Simulation summary

Formula	Space group	System	Method	Calculated energy band gap [eV]	observed
In2Al3As5	R-3m	-	HSE06 hybrid DFT	0.00	-
SnTe (tin telluride)	R-3m	under biaxial strain of -0.75% in the (0001) plane	HSE06 hybrid DFT	0.00	unstrained SnTe (rock salt, Fm-3m): band gap = 0.18 eV
VTa2	I4/mmm	-	HISS	0.00	-
Ti2Pt2GeSi	P-4m2	under biaxial strain of -1.2% in the (001) plane	HSE06 hybrid DFT	1.61	-